Calculated properties

We ran r2SCAN on marcasite-type ruthenium dinitride (120) and found that its work function is 4.44 eV. When CaHgCd<sub>2</sub> (021) (Cmcm) is calculated with r2SCAN, the work function is 3.72 eV. Experiment gives Y5Si3 (P63/mcm) a work function of 3.5 eV. When Y<sub>5</sub>Si<sub>3</sub> (0001) (P6<sub>3</sub>/mcm) is calculated with r2SCAN, the work function is 2.35 eV. We ran r2SCAN on Zr<sub>3</sub>TaSi<sub>2</sub> (110) (Fmm2) and found that its work function is 3.43 eV. We ran r2SCAN on PdCu<sub>6</sub> (10-17) (R-3m) and found that its work function is 4.73 eV. When Ta<sub>2</sub>VC<sub>3</sub> (10-1) (C2/m) is calculated with r2SCAN, the work function is 3.76 eV. We ran r2SCAN on ZrNbGe (001) (Pnma) and found that its work function is 3.92 eV. We ran r2SCAN on the (10-2) surface of Pd6P (P21/c) and found that its work function is 4.64 eV. We ran r2SCAN on the (11-1) surface of Ba2AlGe2 (C2/m) and found that its work function is 1.91 eV. We ran r2SCAN on Ca<sub>5</sub>Au<sub>3</sub> (102) (I4/mcm) and found that its work function is 2.90 eV. When a (10-10) slab of kotulskite (palladium monotelluride) is calculated with r2SCAN, the work function is 4.93 eV. We ran r2SCAN+rVV10 on Mg<sub>2</sub>Ag<sub>5</sub>Zn<sub>5</sub> (311) (C2/m) and found that its work function is 4.42 eV.